At the DFT-PBEsol level, Co1 Si1 Ta4 [P4/mcc] shows a N(E) within ~0.4 eV of EF of 0.775 states/eV per atom, a G_Hill of 129.3 GPa, a polycrystalline Young's modulus (Hill) of 326.2 GPa, an elastic stiffness constant C11 of 383.3 GPa, an elastic stiffness constant C12 of 166.9 GPa and an elastic stiffness constant C13 of 134.1 GPa.
According to hybrid DFT (HSE06), S-site Br (BrS) (next to 1 Cd and 3 Hg) in Cd1 Hg3 Mg1 S5 [R3m] (1 out of 20) has a computed HOMO-LUMO gap of 0.000 eV.
At the DFT (r2SCAN) level, the Au2 Ga2 Mg1 Sr1 (10-10) surface [P-3m1] (t_film = 15.4 Å) shows a N(E) within ~0.2 eV of EF of 0.439 states/eV per atom.
According to TASK, S-site N (NS) in Ba3 S1 Se2 [P-3m1] (1 out of 4) has a total spin magnetic moment of the cell of 1 μB and a maximum atom-resolved spin moment of 0.354 μB.
According to MEAM (force field), Al4 Fe3 [I4/mmm] has a mean atomic volume of 13.3 A^3/atom.
According to vdW-DF3-opt1, SnGe3Si3 [R3m] has a computed HOMO-LUMO gap of 0.000 eV.
At the DFT-PBEsol level, the Cu1 Sb2 Sn1 (110) surface [I-42d] (t_film = 6.5 Å) (remark: doubtful) shows a N(E) within ~0.2 eV of EF of 0.596 states/eV per atom.
According to vdW-DF3-opt1, Y5CuTe4 [I4/m] (remark: doubtful: it includes the strain energy of another functional's geometry) has a ΔHf of -1.17 eV atom⁻¹.
According to DFT (r2SCAN), Zn substituting for Al in Co2FeAl [Fm-3m] (1 in 8) has a unit cell dimension a of 5.659 angstrom, a mean distance between the dopant and its 8 nearest neighbours of 2.461 angstrom and a relative change in volume per atom of -0.001 %.
At the DFT (r2SCAN) level, Nb1 Ta1 W2 [Pmmm] shows a N(E) within ~0.4 eV of EF of 0.732 states/eV per atom.
According to DFT (r2SCAN), Ti-site Sb (SbTi) (3-fold site) in Ti3AlC2 MAX phase (1 out of 24) has a unit cell dimension a of 3.075 angstrom, a c-axis length of 18.68 angstrom, a mean distance between the dopant and its 3 nearest neighbours of 2.299 angstrom and a relative change in volume per atom of 0.653 %.
According to r²SCAN+D3(BJ), S6 Te2 W3 Zr1 [Imm2] has a computed electronic band gap of 0.00 eV.
According to DFT-PBEsol, Cu1 Pt1 Zr4 [P4/mmm] has a N(E) within ~0.4 eV of EF of 0.724 states/eV per atom.
According to DFT-PBEsol, beta-RbCrCl3 [C2/m] (remark: not the ground state) has a ΔHf of -1.39 eV atom⁻¹.
According to SOGGA11, β-MgMoO4 [C2/m] has a computed width of the largest electronic gap close to EF of 4.099 eV and a computed HOMO-LUMO gap of 4.099 eV. Experimentally, it has a band gap of 4.97 eV (single crystal, optical absorption edge).
According to rVV10, a neutral Nb vacancy in NbTeBr3 [P2/c] (40-atom cell) (remark: doubtful) has a computed width of the largest electronic gap close to EF of 0.305 eV.
According to hybrid DFT (HSE06), Sb substituting for Co in CoIrF6 [R-3] (1 in 4) has a N(E) within ~0.4 eV of EF of 0.147 states/eV per atom, a spin polarisation near the Fermi level of -100 %, a total spin magnetic moment of the cell of 12 μB and a maximum atom-resolved spin moment of 2.740 μB.
According to OFR2, neutral Pd on the Zr site (PdZr) in Pd1 Sb1 Zr1 [Pnma] (24-atom supercell) has a N(E) within ~0.4 eV of EF of 0.469 states/eV per atom.
According to mBEEF, a neutral Al-on-In antisite in InAlS3 [C2/m] (30-atom cell) has a computed width of the largest electronic gap close to EF of 1.983 eV and a computed HOMO-LUMO gap of 1.983 eV.
According to DFT-PBEsol, S substituting for O (next to 2 Ta) in Ba3Ta2TiO9 [P-3m1] (1 in 27) has a N(E) within ~0.4 eV of EF of 0.240 states/eV per atom.
At the DFT (r2SCAN) level, Al8 As4 Bi1 Ga16 Sb19 [P3m1] shows a unit cell dimension a of 8.614 angstrom and a c-axis length of 21.05 angstrom.
According to DFT-PBEsol, Mo substituting for Fe in Nb2Fe3Si [P63/mmc] (1 in 18) (remark: doubtful) has a unit cell dimension a of 4.798 angstrom, a c-axis length of 7.792 angstrom, a mean distance between the dopant and its 6 nearest neighbours of 2.479 angstrom and a relative change in volume per atom of 1.469 %.
According to BLYP, Al1 Ga1 O2 Sr6 [Fm-3m] has a mean atomic volume of 28.7 A^3/atom.
According to r²SCAN+rVV10, Co1 Ni2 Pt1 [I4/mmm] has a N(E) within ~0.4 eV of EF of 0.981 states/eV per atom, a spin polarisation near the Fermi level of -71.35 % and a maximum atom-resolved spin moment of 2.049 μB.